- AuSbTeSe (R3m): r²SCAN calculated electronic band gap 0.00 eV
- monoclinic GaAsP2S6 (P2_1, no. 4), in the unit cell of GaAsP2Se6: SCAN calculated electronic band gap 1.12 eV
- rhombohedral ZnSiS3 (R3c, no. 161), +2% [0001] uniaxial strain: PBE+D3 calculated electronic band gap 0.27 eV
- cubic titanium dioxide (Fd-3m, no. 227): PBE0 calculated electronic band gap 5.72 eV [experiment: TiO2 (phase not stated): band gap = 3.2 eV (bulk)]
- lacunar spinel Mo4GaSe8, (111) biaxial strain, ε∥ = +1%, ε⊥ = 0: GGA-PBEsol (remark: doubtful: the gap is so narrow that the bands may be crossed or inverted) calculated electronic band gap 0.09 eV
- xenotime YPO4 (I41/amd): LDA calculated electronic band gap 5.79 eV [experiment: optical gap = 8.55 eV (powder, 7 K, exciton peak in VUV luminescence excitation spectrum)]
- BiSbTe3, sheet, +1.5% uniaxial strain in its plane, at right angles to a shortest lattice vector, other dimensions held: GGA-PBEsol calculated electronic band gap 0.69 eV
- orthorhombic HfSnS4 (Imma, no. 74): HSE06 calculated electronic band gap 1.11 eV
- trigonal ordered MoSSe0.5Te0.5 (P3m1, no. 156), +0.5% (0001) biaxial strain: rVV10 calculated electronic band gap 0.23 eV
- tetragonal Na4BN2Cl (P4/mmm, no. 123), in the unit cell of Cu4BN2Cl: SCAN calculated electronic band gap 0.44 eV
- galena (PbS) (Fm-3m): GGA-PBEsol calculated electronic band gap 0.33 eV [experiment: band gap = 0.41 eV (cubic, 298 K)]
- CuF (I4/mmm): AM05 calculated electronic band gap 0.00 eV
- monoclinic InGa5P6 (Cm, no. 8), +1.5% (001) biaxial strain: PBE0@PBE calculated electronic band gap 2.40 eV
- rhombohedral AlBN2 (R3m, no. 160), -2% (0001) biaxial strain: GW (G0W0 from PBE) calculated electronic band gap 4.43 eV
- Mg5CdO6 (C2/m), -0.75% biaxial strain in the (001) plane: GGA-PBE calculated electronic band gap 3.03 eV
- anhydrite (CaSO4) (Cmcm): GGA-PBEsol calculated electronic band gap 6.07 eV
- orthorhombic antimony sulfoiodide (Pnma, no. 62), +2% (001) biaxial strain: LDA calculated electronic band gap 1.37 eV [experiment: unstrained SbSI (Pnma): band gap = 1.9 eV (powder, room-temperature diffuse reflectance)]
- TaW2MoSe8 (Pmm2), -1% biaxial strain in the (010) plane: GFN1-xTB (tight binding) calculated electronic band gap 0.00 eV
- trigonal In2AlAsBi2 (P3m1, no. 156), external pressure of 2 GPa: r²SCAN calculated electronic band gap 0.00 eV
- rutile hafnium oxide, -3% (001) biaxial strain: GGA-PBEsol calculated electronic band gap 3.91 eV [experiment: unstrained HfO2 (amorphous): band gap = 5.7 eV (electron energy loss spectroscopy)]
- trigonal tantalum carbide (P3m1, no. 156): revPBE calculated electronic band gap 0.00 eV
- rhombohedral Ru2NiCu (R-3m, no. 166): LDA calculated electronic band gap 0.00 eV
- orthorhombic Ca3PSb (Pmm2, no. 25), (010) biaxial strain, ε∥ = -2.25%, ε⊥ = 0: GW (G0W0 from PBE) calculated electronic band gap 0.84 eV
- manganese(II) iodide, ultrathin sheet, in the unit cell of CrI2: HSE06 calculated electronic band gap 3.08 eV
- monoclinic ordered InP0.5As0.5 (Cm, no. 8), +1.6% (001) biaxial strain: TPSS (remark: doubtful: the gap is so narrow that the bands may be crossed or inverted) calculated electronic band gap 0.06 eV
- trigonal SnSi2 (P3m1, no. 156): PBE0 calculated electronic band gap 1.10 eV
- orthorhombic ordered SrZr0.5Hf0.5O3 (Amm2, no. 38), external pressure of 2 GPa: r²SCAN calculated electronic band gap 4.19 eV
- K4CrPtF12 (R-3m): HSE06 calculated electronic band gap 0.00 eV
- HfSSe, ultrathin sheet: r²SCAN calculated electronic band gap 1.15 eV
- monoclinic manganese phosphorus trisulfide (C2/m, no. 12), strained +3.6% in shear between [010] and [100]: GGA-PBE calculated electronic band gap 1.07 eV [experiment: unstrained MnPS3 (monoclinic, C2/m): band gap = 3.0 eV]
- trigonal ordered MoSe1.5Te0.5 (P3m1, no. 156), -1% (0001) biaxial strain: GW (G0W0 from PBE) calculated electronic band gap 1.00 eV [experiment: MoSe1.5Te0.5 (alloy, P63/mmc): optical gap = 1.42 eV (1 layer, photoluminescence peak)]
- tetragonal TiCo3 (I4/mmm, no. 139): GGA-PBE calculated electronic band gap 0.00 eV